formula & symmetry & case & method & computed energy gap [eV] & measured \\
\hline
SrIn2P2 & R-3m & - & HSE06 & 0.85 & - \\
Li$_{2}$O$_{4}$SrTi & I$\bar{4}$2m & - & an optimally tuned hybrid with spin-orbit coupling & 7.62 & - \\
CuFe3O6 & Cm & - & HSE06 & 1.45 & - \\
double perovskite CoO$_{6}$Sr$_{2}$Te & - & - & HSE06 & 3.16 & - \\
Cs$_{2}$I$_{6}$PbSn & Fm$\bar{3}$m & - & HSE06 & 1.33 & CsPb0.5Sn0.5I3 (alloy, Pnma): band gap = 1.34 eV (film, optical absorption) \\
Br$_{6}$O$_{2}$Rb$_{8}$ & I4/mmm & start: HSE06 & GW (G₀W₀@HSE06) & 4.69 & - \\
Co$_{2}$KSb$_{2}$ & I4/mmm & - & r2SCAN & 0.00 & - \\
fluorite uranium(IV) oxide & - & - & HSE06 & 2.43 & band gap = 1.87 eV (approximate value) \\
KNaO & P4/nmm & - & HSE06 & 3.77 & - \\
AsKSe$_{2}$ & Cc & - & r2SCAN & 1.86 & - \\
BeCN2 & P63/mmc & - & r2SCAN+rVV10 & 2.69 & - \\
Cu$_{2}$Li$_{4}$O$_{5}$Pd & Pmmm & - & r2SCAN & 1.16 & - \\